## GeTe3S [Cm]
rev-vdW-DF2 results
cell volume per atom: 28.9 Å³ per atom

## CoZn2O3 [No. 36], magnetic ordering: ferromagnetic
PBE results
largest local spin magnetic moment μ_spin: 2.529 μB

## HfGeSi4N8 [No. 6], +1.2% biaxial strain parallel to (001)
PBEsol results
total energy per atom referenced to zero strain: 3.564 meV per atom
mean biaxial stress (tension positive): 4.016 GPa

## AgCuPdSb [No. 216]
LAK results
density of states within about 0.2 eV of the Fermi energy: 0.281 states/eV per atom
Fermi-surface average of v_F: 8.837 10⁵ m/s

## body-centered cubic vanadium
MEAM (force field) results
cell volume per atom: 13.9 Å³ per atom
experiment: volume 13.89 Å³/atom (diffraction)

## Co4TaZrSi4 [No. 12]
MACE-MPA-0 (machine-learned potential) results
remark: without LO-TO splitting
ω_max(Γ): 492 1/cm

## cobalt diiodide (CoI2) [No. 12]
rVV10 results
remark: doubtful: the cell's symmetry or starting geometry may have kept it from a lower structure
a-axis lattice constant: 14.13 Å
lattice parameter b: 3.893 Å
lattice constant c: 6.987 Å
mass density: 6.070 g/cc
mean distance to the closest neighbouring atom: 2.677 Å
cell angle beta (conventional cell): 117.1 °
experiment: CoI2 (α, P-3m1): density 5.68 g/cm³

## YHf2Nb [No. 25]
PET-OMat-S (machine-learned potential) results
remark: without LO-TO splitting
ω_max(Γ): 156 1/cm

## BaMgSTe [No. 160]
GLLB-SC results
direction-averaged hole mass m_h (harmonic mean): 0.564 m_0

## KLiNb2O6 [C2], +0.8% biaxial strain in the (001) plane
PET-MAD-S 1.6 (machine-learned potential) results
cell volume per atom: 14.0 Å³ per atom

## Y2Sc2AlInSb6 [P2/m]
r²SCAN results
density of states within about 0.4 eV of the Fermi energy: 0.360 states/eV per atom

## W2MoCrN4 [No. 8]
PBE results
remark: doubtful
cell volume per atom: 9.8 Å³ per atom